Calculated properties

- zinc silicide (Zn2Si) (Fm-3m, no. 225), (001) biaxial strain, ε = +2%: PET-MAD-S 1.6 (machine-learned potential) average volume per atom 17 Å³ per atom
- intermetallic Mg2In (I4/mmm, no. 139): r²SCAN average volume per atom 23 Å³ per atom
- intermetallic Ti2Rh (I4/mmm, no. 139), uniaxial strain ε = -2% along [001]: WC+SOC calculated energy band gap 0.0 eV; vs measured: unstrained Ti2Rh (phase not stated): band gap 0 eV (a metal, no gap)
- intermetallic Sr2PtAu (Amm2, no. 38): r²SCAN near-Fermi-level density of states (DOS, window half-width ≈ 0.2 eV) 0.372 states/eV per atom, average electron speed at the Fermi level 6.228 10⁵ m/s
- AgC2Se2O6F6 (P-1, no. 2): rVV10 near-Fermi-level density of states (DOS, window half-width ≈ 0.4 eV) 0.169 states/eV per atom, ω_max(Γ) of the simulation cell 1110 cm-1
- intermetallic Y2ScPt6Pd3 (C2/m, no. 12), (010) biaxial strain, ε = +0.75%: HSE06 average volume per atom 17 Å³ per atom
- intermetallic Sc2Pd2LiAu (Amm2, no. 38): PBEsol calculated energy band gap 0.0 eV
- Ga4BAs3Sb2 (Cm, no. 8): HSEsol+SOC average volume per atom 22 Å³ per atom
- HfTa2S5Se (P3m1, no. 156): r²SCAN+D3(BJ) lowest zone-center optical phonon frequency (negative if imaginary) 21.31 cm-1
- CoNiTe2O2 (P4mm, no. 99), (001) biaxial strain, ε = +1.2%: PBEsol (remark: without LO-TO splitting) highest optical phonon frequency at Γ 551 cm-1
- intermetallic CaMg2Hg2 (I4/mmm, no. 139): AM05 near-Fermi-level density of states (DOS, window half-width ≈ 0.2 eV) 0.512 states/eV per atom
- TaNbVN3 (Cm): PET-OMAD-S (machine-learned potential) lowest zone-center optical phonon frequency (negative if imaginary) 199.0 cm-1
- calcium aluminum tantalum oxide (Ca2AlTaO6) (Fm-3m, no. 225): HSE06 calculated energy band gap 5.2 eV
- CsRbGaInO4 (P2/m, no. 10): PBEsol ΔEf -1.5 eV/atom
- Sr4Sb2O (I4mm, no. 107), (001) biaxial strain, ε = +1.2%: PET-OMat-S+D3(BJ) (machine-learned potential) average volume per atom 30 Å³ per atom
- SnGeSeTe (R3m): LDA effective mass of electrons 0.33 m₀
- VPt (P4/mmm), +2% uniaxial strain along [001]: PET-OMat-S (machine-learned potential) average volume per atom 14 Å³ per atom; vs measured: unstrained VPt (P4/mmm): volume 14.08 Å³/atom (diffraction)
- AcHgO6I (P312, no. 149), (0001) biaxial strain, ε = +1.5%: r²SCAN+D3(BJ) (remark: without LO-TO splitting) highest optical phonon frequency at Γ 704 cm-1
- sodium silver chloride (NaAg4Cl5) (I4/mmm, no. 139), under uniaxial strain of +1.5% in the [001] direction, other dimensions fixed: HSE06 (remark: without LO-TO splitting) highest optical phonon frequency at Γ 181 cm-1
- Nb3Au2 (I4/mmm): MACE-MPA-0 (machine-learned potential) lowest zone-center optical phonon frequency (negative if imaginary) 90.38 cm-1
- K2AuCoO4 (Pm): HSE06 calculated energy band gap 4.0 eV
- lead cadmium telluride (Pb6CdTe7) (I4/mmm, no. 139): HSE06 average volume per atom 34 Å³ per atom
- La2AgAu (Amm2): HSE06 near-Fermi-level density of states (DOS, window half-width ≈ 0.2 eV) 0.614 states/eV per atom, average electron speed at the Fermi level 4.096 10⁵ m/s
- KIBr2 (R-3m): r²SCAN directional harmonic mean hole mass ⟨1/mh*⟩⁻¹ 1.959 m₀
- indium aluminum antimonide (InAl3Sb4) (Pmm2, no. 25): SevenNet-l3i5 (machine-learned potential) lowest zone-center optical phonon frequency (negative if imaginary) 39.55 cm-1
- LaNaOSe (P4/nmm, no. 129), with the lattice vectors of LaAgOSe: PBEsol (remark: without LO-TO splitting) highest optical phonon frequency at Γ 470 cm-1
- scandium indium nitride (ScInN2) (R-3m, no. 166), (0001) biaxial strain, ε = +0.8%: optB86b-vdW strain energy 1.895 meV/atom, average in-plane stress (σxx + σyy)/2 (tensile > 0) 3.310 GPa
- Ge3CO8 (C2): PBEsol Debye temperature from elastic constants 315.3 K
- barium silver antimonide (BaAg4Sb2) (R-3m, no. 166): rev-vdW-DF2 ΔEf -0.3 eV/atom
- alpha-Ti (P63/mmc): PBEsol Debye temperature from elastic constants 399.7 K; vs measured: Debye temperature 420 K (α, calorimetric)
- Zn7S3Te4 (Imm2, no. 44): HSE06 lowest zone-center optical phonon frequency (negative if imaginary) 37.94 cm-1
- strontium lanthanum silver selenide (SrLaAgSe3) (C2/m, no. 12): r²SCAN effective mass of electrons 0.45 m₀